{"formula": "Be5Cu", "sg": "F-43m", "xc": "MACE-MPA-0 (machine-learned potential)", "volume [Å³/atom]": 8.3}
{"formula": "NiRh5", "sg": "P4/mmm", "xc": "r2SCAN+rVV10", "volume [Å³/atom]": 13.1}
{"formula": "Cu3W", "sg": "Pmm2", "xc": "BEEF-vdW", "volume [Å³/atom]": 13.4}
{"formula": "IrPtBaGe2", "sg": "I-4m2", "xc": "PET-OMAD-S (machine-learned potential)", "volume [Å³/atom]": 20.9}
{"formula": "NiSrGe2", "sg": "R-3m", "xc": "DFT (PBEsol)", "volume [Å³/atom]": 19.7}
{"formula": "PdRhLa2", "sg": "P4/mmm", "xc": "PET-OMat-S (machine-learned potential)", "volume [Å³/atom]": 24.0}
{"formula": "Si7Ge", "sg": "P-43m", "xc": "PET-OMat-S (machine-learned potential)", "volume [Å³/atom]": 20.8}
{"formula": "HfRbCsCl2I4", "sg": "Cm", "xc": "HSE06 hybrid DFT", "volume [Å³/atom]": 41.9}
{"formula": "GaMoNbSc", "sg": "Cmm2", "xc": "r2SCAN meta-GGA", "volume [Å³/atom]": 17.6}
{"formula": "Sr3Na3AsSb2", "sg": "P-62m", "xc": "PBEsol+D3(BJ)", "volume [Å³/atom]": 28.1}
{"formula": "Hf2MoPt", "sg": "Fm-3m", "xc": "DFT (PBEsol)", "volume [Å³/atom]": 17.4}
{"formula": "Sr3CaS3O", "sg": "P4/mmm", "xc": "MACE-MPA-0 (machine-learned potential)", "volume [Å³/atom]": 24.7}
{"formula": "VTaN", "sg": "P31m", "xc": "r2SCAN-L", "volume [Å³/atom]": 12.0}
{"formula": "Rb6H4IBr", "sg": "C2/m", "xc": "optB88-vdW", "volume [Å³/atom]": 32.7}
{"formula": "V2CrFe", "sg": "Fm-3m", "xc": "revTPSS", "volume [Å³/atom]": 11.6}
{"formula": "Ru6TiTa", "sg": "P4/mmm", "xc": "r2SCAN meta-GGA", "volume [Å³/atom]": 14.3}
{"formula": "Fe2MgO3", "sg": "C2/m", "case": "at 1.5 gigapascals", "xc": "HSE06 hybrid DFT", "remark": "not the ground state; doubtful", "volume [Å³/atom]": 9.7}
{"formula": "HfPtPdCu", "sg": "I-4m2", "xc": "AM05", "volume [Å³/atom]": 15.0}
{"formula": "CoTiGe", "sg": "P-62m", "case": "-2.4% [11-20] uniaxial strain", "xc": "r2SCAN+rVV10", "volume [Å³/atom]": 13.3}
{"formula": "D019 SnFe3", "sg": "P63/mmc", "case": "-1.2% equibiaxial strain in (0001)", "xc": "DFT (PBEsol)", "volume [Å³/atom]": 13.0, "experimental value": "unstrained SnFe3 (P63/mmc): volume = 13.98 Å³/atom (diffraction)"}
{"formula": "NaScO2", "sg": "I41/amd", "xc": "DFT-LDA", "volume [Å³/atom]": 10.8, "experimental value": "NaScO2 (R-3m): volume = 11.77 Å³/atom (diffraction)"}
{"formula": "GaNi2", "sg": "I4/mcm", "case": "at 8 gigapascals", "xc": "HSE06 hybrid DFT", "volume [Å³/atom]": 11.6}
{"formula": "PdNiVTi5", "sg": "Pmm2", "case": "+1.5% equibiaxial strain in (100)", "xc": "DFT (PBEsol)", "volume [Å³/atom]": 14.9}
{"formula": "Ru2NbV3", "sg": "P4/mmm", "xc": "r2SCAN meta-GGA", "volume [Å³/atom]": 14.1}